DFT results

When Ga2AlSbAs2 (space group Cm) (+2% (001) biaxial strain, out-of-plane dimension fixed) is calculated with HSE06@PBE, the theoretical smallest direct gap is 0.997 eV.
When WMoO6 (space group Pmm2) ((010) biaxial strain, ε = +2%) is calculated with mBJ, the theoretical smallest direct gap is 1.561 eV.
We ran PW91 on Mg2Cd2Se3Te (space group Cm) and found that its theoretical smallest direct gap is 0.994 eV.
When MgCd3S2Se2 (space group P3m1) (at the lattice parameters of MgZn3S2Se2) is calculated with SCAN, the theoretical smallest direct gap is 1.753 eV.
We ran PBEsol+D3 on MgCdS2 (space group P3m1) (at the lattice parameters of MgCdSe2) and found that its theoretical smallest direct gap is 1.384 eV.
We ran PBE+D3(BJ) on Cu2ZnSnS4 (space group I-4) (-1.6% biaxial strain in the (001) plane) and found that its theoretical smallest direct gap is 0.471 eV.
When LiC (space group Immm) is calculated with DFT-PBEsol, the theoretical smallest direct gap is 3.396 eV.
When MgGeAs2 (space group I-42d) is calculated with HSE06@PBE, the theoretical smallest direct gap is 1.405 eV.
When MgZnO2 (space group R-3m) (+3% [11-20] uniaxial strain) is calculated with PBE0, the theoretical smallest direct gap is 4.678 eV. Experimentally, MgZnO2 (alloy, P63mc) has a band gap of 4.5 eV (film).
We ran DFT-PBE on Sc5AlN6 (space group C2/m) (+0.5% [100] uniaxial strain) and found that its theoretical smallest direct gap is 0.713 eV.
When Al3GaO6 (space group R3) (at 12 GPa) is calculated with HSEsol, the theoretical smallest direct gap is 7.255 eV. Experimentally, Al3GaO6 (alloy, R-3c) has a band gap of 7.88 eV (film, XPS energy-loss onset).
When InGa3N4 (space group P3m1) (under uniaxial strain of -3% in the [0001] direction, other dimensions fixed) is calculated with DFT-PBEsol, the theoretical smallest direct gap is 0.915 eV. Measurements on In0.25Ga0.75N (alloy, wurtzite, P63mc) find a band gap of 2.71 eV (film, spectroscopic ellipsometry).
When LiNbO2S (space group Cc) (+2.25% biaxial strain in the (001) plane, other dimensions held) is calculated with DFT-r2SCAN, the theoretical smallest direct gap is 1.083 eV.
We ran HSE06@PBE on WSnO4 (space group Pnna) (+2.4% (010) biaxial strain, out-of-plane dimension fixed) and found that its theoretical smallest direct gap is 2.697 eV. When unstrained WSnO4 (β, P213) is measured, the band gap is 2.7 eV (approximate).
We ran GLLB-SC on ScAlN2 (space group P-6m2) ([1-100], [0001] shear strain component = +3%) and found that its theoretical smallest direct gap is 3.661 eV.
We ran HSE03 on wurtzite ZnSe and found that its theoretical smallest direct gap is 2.347 eV. As measured, it has a band gap of 2.8 eV (wurtzite, 300 K, direct).
When Mg2ZrSnO6 (space group P4/mmm) is calculated with HSE06@PBE, the theoretical smallest direct gap is 2.351 eV.
When Zn2TiGeO6 (space group R3) is calculated with DFT-PBEsol, the theoretical smallest direct gap is 2.902 eV.
When CSi2O6 (space group C2) is calculated with DFT-HSE06, the theoretical smallest direct gap is 8.239 eV.
We ran vdW-DF-cx on Cs2PbSnCl6 (space group P4/mmm) ([110], [001] shear strain component = +2.25%) and found that its theoretical smallest direct gap is 1.386 eV.
When a freestanding sheet of ZrAsBr (uniaxial strain ε_yy = +1.2%, y in-plane and ⊥ shortest lattice vector) is calculated with DFT-PBEsol, the theoretical smallest direct gap is 1.696 eV.
When a freestanding sheet of Ge2SSe is calculated with DFT-r2SCAN (remark: doubtful: it relaxed to a cell whose proportions differ from the given one's by over 8%), the theoretical smallest direct gap is 2.030 eV.
We ran HSE06@PBE on ZnAl2ZrN4 (space group Pm) (at 9 GPa) and found that its theoretical smallest direct gap is 4.038 eV.
We ran HSE06@PBE on NaAuC2N2 (space group R-3) and found that its theoretical smallest direct gap is 2.098 eV.
When Ge2Al2O5 (space group P-3m1) (at the lattice parameters of Ge2Ga2O5) is calculated with rev-vdW-DF2, the theoretical smallest direct gap is 1.016 eV.
We ran DFT-HSE06 on PbSiP2 (space group P3m1) and found that its theoretical smallest direct gap is 1.700 eV.
We ran r2SCAN+D4 on rhombohedral Sb2Se3 and found that its theoretical smallest direct gap is 0.216 eV. When Sb2Se3 (phase not stated) is measured, the smallest direct gap is 1.17 eV (polycrystal, stoichiometric).
When ScZnInO4 (space group R3m) ((0001) biaxial strain, ε = +1.5%) is calculated with PBEsol0, the theoretical smallest direct gap is 3.977 eV.
We ran BLYP on willemite-II Si3N4 ((111) biaxial strain, ε = +1.5%) and found that its theoretical smallest direct gap is 3.962 eV. Experiment gives unstrained Si3N4 (c (cubic), Fd-3m) a band gap of 4.8 eV.
We ran WC on matlockite-type SrFBr (space group P4/nmm) and found that its theoretical smallest direct gap is 5.050 eV.
We ran PW91 on YInGa4N6 (space group Cm) ((010) biaxial strain, ε = +3.6%) and found that its theoretical smallest direct gap is 1.102 eV.
When Mg2ZnO3 (space group P-3m1) (-0.8% biaxial strain in the (0001) plane) is calculated with HSE06@PBE, the theoretical smallest direct gap is 5.154 eV.